Simulation summary

According to RPBE, PbBaF2I2 (space group #166) has a volume of 37 Å³ per atom.

At the vdW-DF-cx level, ordered ZrS0.5Se1.5 (space group #156) (using the Mo2SSe3 cell parameters) shows a calculated band gap of 0.0 eV.

At the DFT (LDA) level, Si3C (space group #115) (remark: without LO-TO splitting) shows a highest zone-center phonon of 640 cm⁻¹.

At the DFT-r2SCAN level, Y2O3 (yttrium(III) oxide) (space group #11) (under biaxial strain of +0.75% in the (010) plane) shows a calculated smallest direct gap of 3.354 eV. In experiments on unstrained Y2O3 (cubic bixbyite, Ia-3), the optical gap is 5.71 eV (powder, diffuse reflectance).

At the PET-OMat-S (machine-learned potential) level, hexagonal close-packed nickel (under biaxial strain of +3% in the (0001) plane) shows an energy relative to the unstrained cell of 21.02 meV/atom and a mean in-plane stress, positive in tension of 9.630 GPa.

At the DFT-PBEsol level, Al9Pt2 (space group #14) shows a shortest distance from Al to its first shell of neighbours of 2.512 Å and a longest distance from Al to its first shell of neighbours of 3.193 Å.

At the RPBE+D3 level, SnPbP2 (space group #156) shows a hole mass (harmonic mean over directions) of 0.480 m_e.

At the DFT-PBE level, M-type lutetium tantalate shows a volume of 12 Å³ per atom. In experiments on LuTaO4 (P2/c), the volume is 11.92 Å³/atom (diffraction).

At the DFT-PBE level, ZrSi4C5 (space group P3m1) shows a calculated band gap of 0.6 eV.

According to DFT-PBEsol, CaAl2HfO6 (space group Pmma) (Pmma order with 67% unlike pairs) has an electron effective mass of 1.10 electron masses.

According to HSE06@PBE, AlGa5N6 (space group #8) (under biaxial strain of +2.4% in the (010) plane) has a calculated band gap of 2.9 eV.

At the PBE+D4 level, Sr2AlSbO6 (space group Fm-3m) (remark: doubtful) shows a hole mass (harmonic mean over directions) of 0.964 m_e.